Calculated properties

1. tetragonal TaRuCo2 [P4/mmm]: DFT (PBE) atomic volume 13 Å3/atom
2. rhombohedral KNbO3, at 4 GPa: r²SCAN+rVV10 atomic volume 13 Å3/atom; vs lab value: KNbO3 (P4mm) at ambient pressure: volume = 12.98 Å³/atom (diffraction)
3. ScYAlN3 [P3m1]: DFT (PBEsol) atomic volume 11 Å3/atom
4. trigonal CaMg2SbAs [P3m1], m/n superlattice, m = 3, n = 3: DFT (PBEsol) atomic volume 25 Å3/atom
5. K2PtCl6-type Rb2WCl6: PET-MAD-S 1.6 (machine-learned potential) atomic volume 27 Å3/atom; vs lab value: volume = 27.42 Å³/atom (293 K, diffraction)
6. cubic Na7LiSe4 [P-43m]: PET-OMat-S (machine-learned potential) atomic volume 26 Å3/atom
7. 2H-SnS2, -3% (0001) biaxial strain: PET-MAD-S 1.6+D3(BJ) (machine-learned potential) atomic volume 22 Å3/atom
8. rhombohedral Zn2STe [R3m], +0.75% (0001) biaxial strain: PBE+D3(BJ) atomic volume 24 Å3/atom